fcc In, Cd_In defect, 1-in-27 replacement by DFT (LDA) -> mean density of states in a window of roughly ±0.4 eV centred on E_F 0.437 states/eV per atom
Al4Hf2C5 (C2/m) by DFT-PBE -> mean density of states in a window of roughly ±0.4 eV centred on E_F 0.149 states/eV per atom
Cu3AsSe4 (I-42m) by DFT-PBEsol -> mean density of states in a window of roughly ±0.4 eV centred on E_F 0.391 states/eV per atom
Li2Mg4PtNi (R-3m), neutral V_Li defect, 32 atoms/cell by DFT (LDA) -> mean density of states in a window of roughly ±0.4 eV centred on E_F 0.415 states/eV per atom
NbWSe4 (P-6m2), Sc substituting for W, 1 in 4 by GFN1-xTB (tight binding) -> mean density of states in a window of roughly ±0.4 eV centred on E_F 0.896 states/eV per atom
SnSi3Ge4 (P3m1), neutral V_Ge defect (site 4 of 4), 32 atoms/cell by AM05 -> mean density of states in a window of roughly ±0.4 eV centred on E_F 0.198 states/eV per atom
W2Ta (P-3m1), Re_Ta defect, 1-in-9 replacement by LAK (remark: doubtful) -> mean density of states in a window of roughly ±0.4 eV centred on E_F 0.444 states/eV per atom
body-centered cubic Li, Hf_Li defect, 1-in-54 replacement by DFT-r2SCAN -> mean density of states in a window of roughly ±0.4 eV centred on E_F 0.494 states/eV per atom
BaSrZrMnO6 (Pmmm) by DFT-PBE (remark: not the ground state) -> mean density of states in a window of roughly ±0.4 eV centred on E_F 0.095 states/eV per atom, spin polarization near E_F 77.79 %, highest Γ-point phonon frequency of the simulation cell 735.5 1/cm, max. atomic spin moment m_s 2.422 Bohr magnetons
W3Ge2Si4 (C2/m), Ga_Si defect (next to 1 Ge, 4 Si and 5 W), x_Ga = 25% by DFT-PBEsol -> mean density of states in a window of roughly ±0.4 eV centred on E_F 0.268 states/eV per atom
TaSSe (P3m1) by DFT (LDA) (remark: doubtful) -> mean density of states in a window of roughly ±0.4 eV centred on E_F 0.646 states/eV per atom
SnGe (F-43m), Bi_Sn defect, 1-in-16 replacement by DFT-PBE -> mean density of states in a window of roughly ±0.4 eV centred on E_F 0.134 states/eV per atom
Ta2CN (P4/mmm) by DFT-r2SCAN -> mean density of states in a window of roughly ±0.4 eV centred on E_F 0.355 states/eV per atom
Al (I4/mmm) by AM05 -> mean density of states in a window of roughly ±0.4 eV centred on E_F 0.389 states/eV per atom, highest Γ-point phonon frequency of the simulation cell 342.7 1/cm, unscreened plasma energy averaged over polarisation directions 12.34 eV, intraband plasma frequency ω_p (E ∥ ab) 12.29 eV, c-axis unscreened plasma energy 12.44 eV, product of resistivity and electron mean free path, averaged over directions 5.111 10⁻¹⁶ Ω m²; vs measured: Al (Fm-3m): plasma energy 12.5 eV (Drude fit to optical data), plasma energy 14.8 eV, plasma energy 12.5 eV (by fitting optical data), product of resistivity and mean free path 7.6 10⁻¹⁶ Ω m² (single crystal, by Fuchs' model, residual resistivity against thickness)
SnSi4C3Ge2 (Cm), neutral V_C defect (next to 4 Si), 30 atoms/cell by DFT-PBEsol -> mean density of states in a window of roughly ±0.4 eV centred on E_F 0.192 states/eV per atom
SnSeTe, I substituting for Se in a sheet, 25% I by PW91+SOC -> mean density of states in a window of roughly ±0.4 eV centred on E_F 0.342 states/eV per atom
HfZr3 (P63/mmc), Na substituting for Zr, 8.33% Na by DFT-PBEsol -> mean density of states in a window of roughly ±0.4 eV centred on E_F 1.007 states/eV per atom
In2Al4PAs5 (P3m1), Zn_Al defect (next to 2 Al, 3 As and 3 P), 1-in-12 replacement by PBE+D3 -> mean density of states in a window of roughly ±0.4 eV centred on E_F 0.347 states/eV per atom
Sc2AgTiN4 (P-6m2) by PW91 -> mean density of states in a window of roughly ±0.4 eV centred on E_F 0.208 states/eV per atom
half-Heusler MgAgSb, S_Sb defect, 1-in-8 replacement by LDA+SOC -> mean density of states in a window of roughly ±0.4 eV centred on E_F 0.198 states/eV per atom
Mg2Mo3O8 (P6_3mc), neutral V_O defect (next to 1 Mg and 2 Mo), 26 atoms/cell by DFT-PBEsol (remark: doubtful: the average over energy may be far from the value at the Fermi level itself, and can even change the other way) -> mean density of states in a window of roughly ±0.4 eV centred on E_F 0.190 states/eV per atom
GaBBi2 (P3m1), neutral Ga_i defect, 36 atoms/cell by DFT-PBE -> mean density of states in a window of roughly ±0.4 eV centred on E_F 0.277 states/eV per atom
NiAl3 (Cmmm) by DFT-r2SCAN -> mean density of states in a window of roughly ±0.4 eV centred on E_F 0.382 states/eV per atom
SnGeSi4 (Cm), In_Si defect (site 3 of 8), 1-in-24 replacement by DFT-PBE (remark: doubtful) -> mean density of states in a window of roughly ±0.4 eV centred on E_F 0.104 states/eV per atom
Pt2SSeTe2 (Pm), neutral V_S defect, 24 atoms/cell by DFT-r2SCAN -> mean density of states in a window of roughly ±0.4 eV centred on E_F 0.337 states/eV per atom
L10 PdPt by SCAN -> mean density of states in a window of roughly ±0.4 eV centred on E_F 1.427 states/eV per atom, unscreened plasma energy averaged over polarisation directions 7.941 eV, intraband plasma frequency ω_p (E ∥ ab) 8.127 eV, c-axis unscreened plasma energy 7.557 eV, product of resistivity and electron mean free path, averaged over directions 4.216 10⁻¹⁶ Ω m², product of resistivity and electron mean free path in the ab plane 4.107 10⁻¹⁶ Ω m²
Mg3ZnIn2 (P-62m), neutral V_In defect, 36 atoms/cell by DFT-r2SCAN -> mean density of states in a window of roughly ±0.4 eV centred on E_F 0.380 states/eV per atom
PbCdSnTe3 (P3m1), neutral Sn_Te defect (next to 3 Pb and 3 Sn), 24 atoms/cell by DFT (LDA) -> mean density of states in a window of roughly ±0.4 eV centred on E_F 0.331 states/eV per atom
CoAu (P4/mmm) by TPSS -> mean density of states in a window of roughly ±0.4 eV centred on E_F 1.021 states/eV per atom, spin polarization near E_F -71.33 %, max. atomic spin moment m_s 1.858 Bohr magnetons, alloy formation energy referenced to the Fm-3m phases of gold and cobalt 255.1 meV per atom
Mo6AlSi (Pm-3), neutral Mo-on-Al antisite, 32-atom cell by DFT-PBE -> mean density of states in a window of roughly ±0.4 eV centred on E_F 0.583 states/eV per atom
Co3NiSi8 (Pm-3m), neutral Ni_Co defect, 24 atoms/cell by DFT-PBE -> mean density of states in a window of roughly ±0.4 eV centred on E_F 0.231 states/eV per atom
NbAl (Cmmm) by vdW-DF-C09 -> mean density of states in a window of roughly ±0.4 eV centred on E_F 0.542 states/eV per atom